DFT results

- Cd4SeTe3 (P3m1, No. 156), (0001)-plane biaxial strain: +2%: PBE lowest ω_opt(Γ) (< 0 if imaginary) 22.15 1/cm
- LaScAl2O6 (I-42m): PBE CBM effective mass 1.39 m_0
- Sn2GeSiO8 (I-4): r²SCAN CBM effective mass 0.24 m_0
- K2Mg3Ga3 (R3m): r²SCAN (remark: doubtful: it includes the strain energy of another functional's geometry) E_f 0.16 eV per atom
- Fe6GaSn (P4/mmm), at 10 GPa: PBE mean density of states in a window of roughly ±0.2 eV centred on E_F 0.537 states/eV per atom, spin polarisation of the electronic states near the Fermi level -57.33 %, largest single-site spin moment (m_max) 2.318 μB
- MgZn4S4Se (R3m, No. 160): PBEsol calculated minimum direct energy gap 1.593 eV
- CsSnI2Br (P4/mmm, No. 123), (001)-plane biaxial strain: +0.8%: LDA lowest ω_opt(Γ) (< 0 if imaginary) -47.00 1/cm
- NbMo2CN2 (P-6m2, No. 187), (11-20)-plane biaxial strain: +0.5%: PBEsol volume 10.3 Å³/atom
- In5GaS6, two-dimensional crystal, lattice parameters set to In5GaSe6 values: HSE06@PBE (remark: doubtful) electron affinity 4.65 eV
- Ni2GeSi (P21/m, No. 11), at 2.5 GPa: PBE mean density of states in a window of roughly ±0.2 eV centred on E_F 0.283 states/eV per atom
- BaHgO2 (R-3m), +1.6% uniaxial strain along [1-100]: PBE unit cell dimension a 4.250 Å, c 19.55 Å, density 6.088 g/cm^3, average nearest-neighbor distance 2.184 Å, shortest center-to-vertex distance in the Hg coordination polyhedron 1.998 Å, longest Hg bond length in the first coordination shell 1.998 Å [experiment: unstrained BaHgO2 (R-3m): a = 4.099, c = 19.355 Å (powder, diffraction)]
- Nb3AsP2 (Cm, No. 8), (001)-plane biaxial strain: +1.5%: PET-OMAD-S (machine-learned potential) volume 16.4 Å³/atom
- TaW3Se6Te2 (Pm, No. 6): PW91 (remark: doubtful: it includes the strain energy of another functional's geometry) E_f -0.48 eV per atom
- nickeline (NiAs) (P63/mmc): r²SCAN mean density of states in a window of roughly ±0.2 eV centred on E_F 0.488 states/eV per atom
- NbTa3Si4 (Pmm2): PBE volume 16.1 Å³/atom
- SnGeS2 (Cc, No. 9): rev-vdW-DF2 CBM effective mass 0.25 m_0
- In4Ga3N3Sb4 (Cm, No. 8), at 1.5 GPa: r²SCAN unit cell dimension a 17.51 Å, lattice constant b 3.990 Å, c 9.766 Å, density 6.351 g/cm^3, average nearest-neighbor distance 2.283 Å, average distance from the N site to its 4 nearest neighbors 2.203 Å
- InScO3 (P63/mmc, No. 194), (0001)-plane biaxial strain: +0.5%: PBEsol calculated minimum direct energy gap 2.311 eV
- Ti2Ru3RhAl2 (P4/mmm, No. 123): PBE mean density of states in a window of roughly ±0.2 eV centred on E_F 0.347 states/eV per atom
- VRuNb2O8 (Immm, No. 71), (001)-plane biaxial strain: +1%: MACE-MPA-0 (machine-learned potential) volume 11.7 Å³/atom
- AuCrO2 (C2/m, No. 12): AM05+U net magnetization 0.00 μB/atom
- SrSnS2 (P21/c): r²SCAN E_f -1.51 eV per atom
- In2GaAlS6 (R3, No. 146), R3 chemical order, 88% hetero-pairs: PET-OMAD-S (machine-learned potential) G_VRH 29.65 GPa, isotropic Young's modulus in the Voigt–Reuss–Hill (VRH) scheme 79.68 GPa, elastic stiffness constant C11 139.3 GPa, elastic stiffness constant C12 75.30 GPa, elastic stiffness constant C13 52.62 GPa, elastic stiffness constant C33 129.1 GPa
- W2Nb2Se7Te (Pm, No. 6): r²SCAN+D3(BJ) density 7.808 g/cm^3, average nearest-neighbor distance 2.558 Å, unit cell dimension a 5.904 Å, lattice constant b 3.408 Å, c 13.04 Å, lattice parameter β (conventional cell) 90.13 °